With PET-MAD-S 1.6+D3(BJ) (machine-learned potential), we obtain for Zn3S2Se (P3m1) a heat of formation of -1.0 eV per atom. With rev-vdW-DF2, we obtain for CaCdOTe (Cmcm) (on the lattice of SrCdOTe) a ⟨d_NN⟩ of 2.500 Å and an average nearest-neighbor distance at the 4-coordinate Ca site of 2.887 Å. With PBE, we obtain for tetragonal lead titanium oxide (4 GPa) (remark: doubtful) a c lattice constant of 4.184 Å. In the lab, PbTiO3 (tetragonal perovskite, P4mm) at ambient pressure shows a = 3.9, c = 4.142 Å (298 K, X-ray powder diffraction). With r2SCAN, we obtain for SnPbCd (Fmmm) a volume of 27 A^3/atom. With SevenNet-0 (machine-learned potential), we obtain for Li2CoGeO4 (P2/m) a compression modulus of 110 GPa. With PBE, we obtain for FeGaIn2Te6 (P-6m2) (remark: doubtful: it includes the strain energy of another functional's geometry) a heat of formation of -0.1 eV per atom. Calculations on AlRuBi2O6 (P4/mmm) with PBEsol yield a volume of 11 A^3/atom. With r2SCAN, we obtain for MnLi3Cs2O4 (Ibam) a maximum spin magnetic moment on a single atom of 3.540 μB. Calculations on Ti2CaSrO6 (I-42m) (+4.5% [100]/[001] shear strain) with rigid-ion Morse (force field) yield a minimum optical phonon frequency ω_min at the Γ point (imaginary modes negative) of -32.53 cm-1. Calculations on BiP6 (C2/m) with PBEsol yield a shortest bond length from P to its first coordination sphere of 2.243 Å and a largest P–ligand distance in the first coordination shell of 2.881 Å. Calculations on GaAs (P63/mmc) with PBE+D3(BJ) yield a volume of 19 A^3/atom. When GaAs (F-43m) is measured, the volume is 22.59 Å³/atom (diffraction). Calculations on Cd5S2Se2Te (I-4m2) (at 2 GPa) with HSEsol yield a calculated E_gap of 1.4 eV.